Y6Au4AlGa (Cmmm) was studied in r2SCAN+D3(BJ)-ATM, where its density of states N(E) averaged over approximately E$_F$ ± 0.4 eV equals 0.523 states/eV per atom and its relative energy E$_{rel}$ (reference: I4/mmm ordering) equals -2.452 meV/atom.
ordered Ba$_{0.75}$Ca$_{0.25}$Te (P4/mmm) was studied in hybrid DFT (HSE06), where its single-crystal elastic constant C33 equals 74.98 GPa, its single-crystal elastic constant C44 equals 12.88 GPa, its isotropic Poisson ratio (VRH) equals 0.255, its aggregate compressional wave velocity V$_P$ equals 3.413 km s⁻¹, its isotropic aggregate V$_S$ equals 1.957 km s⁻¹ and its Debye temperature derived from elastic moduli equals 187.5 K.
HfTi7N8O4 (Imm2) was studied in DFT (PBEsol) (remark: doubtful), where its static ε$_r$ equals 29.8.
In the lab, PbSe0.5Te0.5 (alloy, Fm-3m) shows a band gap of 0.3 eV (300 K, optical gap). Within hybrid DFT (HSE06), ordered PbSe$_{0.5}$Te$_{0.5}$ (Fd$\bar{3}$m) is found to have a theoretical E$_g$ of 1.01 eV.
Within DFT (r2SCAN), PbCd$_4$Se$_5$ (Imm2) (-3% uniaxial strain along [001]) is found to have a theoretical E$_g$ of 1.58 eV.
Ta$_3$PdIr$_2$ (P4/mmm) was studied in optB88-vdW, where its density of states N(E) averaged over approximately E$_F$ ± 0.2 eV equals 0.744 states/eV per atom.
Within DFT (r2SCAN), Ga6AlPSb6 (Imm2) (-1% biaxial strain in the (001) plane) (remark: doubtful) is found to have an electron effective mass m* of 0.06 m₀.
Within DFT (r2SCAN), TaV$_2$Si$_6$ (C222) (+3% biaxial strain in the (001) plane, other dimensions held) is found to have a mean distance to the closest neighbouring atom of 2.511 Å, a shortest Ta nearest-neighbour distance of 2.612 Å and a maximum distance from Ta to its first-shell neighbors of 2.790 Å.